PET-OMAD-S (machine-learned potential) gives Nb3Mo5 in P-4m2, no. 115 (remark: without LO-TO splitting) a maximum zone-center phonon frequency (no LO-TO splitting) of 255 cm⁻¹.

DFT-r2SCAN predicts that Mg3ZnSeTe3 in Cm has a polycrystalline transverse sound velocity of 2.016 km s⁻¹ and an elastic-constant Debye temperature T_D of 215.2 K.

DFT-HSE06 gives K3TaSeTe3 in R3m, no. 160 (uniaxial [1-100] strain of +2.4%) a lattice constant a of 12.45 Å, a unit-cell parameter c of 7.089 Å, a calculated density of 4.078 g/cm^3, an average distance from each atom to its closest neighbor of 2.812 Å, a shortest K–X distance (X in the first shell) of 3.270 Å and a longest K–neighbour distance in the first coordination sphere of 3.701 Å.

MACE-MPA-0 (machine-learned potential) predicts that Cr2MoFe in R-3m has an E_form of 0.16 eV/atom.

HSE06+D3(BJ) predicts that Sn3SSe5 in R3, no. 146 (strained +3.6% in shear between [1-100] and [11-20]) has a calculated smallest valence-to-conduction band gap at the same k-point of 1.461 eV. In experiments on unstrained Sn3SSe5 (alloy, P-3m1), the optical gap is 1.41 eV (300 K, piezoreflectance).

DFT-PBEsol predicts that La4Ga2Si5Ge in C2, no. 5 has an E_form of -0.75 eV/atom.

DFT-HSE06 gives Y2CuZnAs2O2 in P-4m2 (+0.8% biaxial strain in the (110) plane) (remark: without LO-TO splitting) a maximum zone-center phonon frequency (no LO-TO splitting) of 537 cm⁻¹.

DFT-PBEsol gives Nb5Cr in Cmmm, no. 65 (P = 15 GPa) a volume per atom of 15.4 Å3/atom.

HSE12s predicts that ZrPdAgSn in F-43m, no. 216 has a bulk modulus K of 133 GPa.

DFT-r2SCAN gives NbMo2C2N in Amm2 a wavenumber of the lowest-lying optical phonon at the Brillouin zone centre (negative if imaginary) of 249.8 cm⁻¹.

DFT-r2SCAN gives Ag5Al in P4/mmm, no. 123 (P = 6 GPa) a volume strain ε_V of -4.856 %.

DFT-HSE06 predicts that brownmillerite Sr2In2O5 in Ima2 (-1.2% biaxial strain in the (100) plane) has a calculated smallest valence-to-conduction band gap at the same k-point of 2.274 eV.